NbS₂Te₂W, 2D form, +1% biaxial strain in its plane | DFT (PBEsol) | calculated band gap 0.00 eV
h-O₃W (P6/mmm, no. 191), at 1.5 GPa | MACE-MPA-0 (machine-learned potential) | volume 15.6 Å³/atom; vs lab value: O3W (P6/mmm) at ambient pressure: volume 14.99 Å³/atom (diffraction)
CsCl-type ClRb | DFT (PBEsol) | static permittivity 7.7; vs lab value: ClRb (Fm-3m): static permittivity 4.92 (298 K)
AgCl₅Na₄ (Immm, no. 71), -1% uniaxial strain along [010] | DFT-LDA | calculated band gap 2.35 eV
ReTaAs3 (Cm), +1% biaxial strain in the (100) plane | DFT (PBEsol) | longest distance from Ta to its first shell of neighbours 3.311 Å | strain normal to the (100) plane -0.502 %
ordered Zr₀.₅Ti₀.₅O₂ (Pmmm, no. 47), -1% uniaxial strain along [001] | r2SCAN meta-GGA | lattice constant a 3.137 Å | lattice constant b 6.683 Å | lattice constant c 6.662 Å | density 4.829 g/cm³ | mean distance to the nearest neighbour 2.004 Å | shortest distance from Zr to its first shell of neighbours 2.027 Å; vs lab value: unstrained Zr0.5Ti0.5O2 (orthorhombic, Pbcn): density 5.15 g/cm³ (theoretical density from unit cell)
rutile O₂Sn, +2% biaxial strain in the (001) plane | PBE+D3(BJ) (remark: without LO-TO splitting) | top optical phonon 673 cm-1; vs lab value: unstrained O2Sn (rutile, P42/mnm): highest zone-centre phonon 779.5 cm⁻¹ (powder, 80 K, Raman spectroscopy)
NbS₂Se₄Ti₂ (P3m1, no. 156) | DFT (PBE) | density of states within about 0.2 eV of the Fermi level 0.410 states/eV per atom
zincblende InSb (F4̄3m, no. 216) | vdW-DF2 | Vickers hardness (empirical estimate) 2.180 GPa | longitudinal speed of sound in a polycrystal 3.075 km/s | transverse speed of sound in a polycrystal 1.730 km/s | elastic Debye temperature 166.6 K; vs lab value: microindentation hardness 220 kgf/mm², or 2.16 GPa, longitudinal speed of sound 3.66 km/s (298 K), transverse speed of sound 1.91 km/s (293 K), Debye temperature 200 K (zincblende, from elastic constants)
ordered Rb₀.₅Na₀.₅HO (Pm, no. 6) | DFT (PBE) | lowest optical phonon at the zone centre (negative if imaginary) 71.78 cm⁻¹
ordered InSb₀.₆₂₅As₀.₃₇₅ (Pm, no. 6) | DFT (PBE) | calculated band gap 0.00 eV
YInN2 (P4/mmm) | DFT (PBEsol) | volume 13.5 Å³/atom
F₁₀Li₂MnV (P1̄, no. 2) | r2SCAN meta-GGA | largest spin moment on one atom 2.870 μB
CuB2I8 (P-3m1) | PBE+D3(BJ) | energy of formation -0.15 eV/atom
NbW3CrN5 (P3m1), -0.5% biaxial strain in the (0001) plane | DFT (PBE) | strain normal to the (0001) plane 0.267 %
ordered SnS₁.₅Se₀.₅ (Ima2, no. 46), +0.5% biaxial strain in the (001) plane | PET-OMat-S (machine-learned potential) | energy relative to the unstrained cell 0.297 meV/atom | mean in-plane stress, positive in tension 0.382 GPa